WMoRh2 (Pmm2) / r2SCAN / electrons per atom (filled shells, W 5d) 4.8 / band centre from the Fermi level (filled shells, W 5d) -2.74 eV / electrons per atom (filled shells, Mo 4d) 5.2 / band centre from the Fermi level (filled shells, Mo 4d) -2.56 eV / electrons per atom (filled shells, Rh 4d) 8.1 / band centre from the Fermi level (filled shells, Rh 4d) -3.20 eV
Rb2AgNbSe4 (Fddd) / r2SCAN+rVV10 / elastic constant (C11) 60.7 GPa / elastic constant (C12) 13.2 GPa / elastic constant (C13) 10.4 GPa / elastic constant (C22) 26.8 GPa / elastic constant (C23) 10.2 GPa / elastic constant (C33) 30.5 GPa
C<sub>6</sub>H<sub>4</sub>PbS<sub>2</sub> (P2<sub>1</sub>/c, monoclinic) / r2SCAN+rVV10 / volume 12.8 Å³/atom; vs lab value: volume 13.05 Å³/atom (293 K, diffraction)
PrCo3P2 (Pmmn) / r2SCAN / mean Bader basin volume (Pr) 17.5 Å³ / mean Bader basin volume (Co) 11.5 Å³ / mean Bader basin volume (P) 15.6 Å³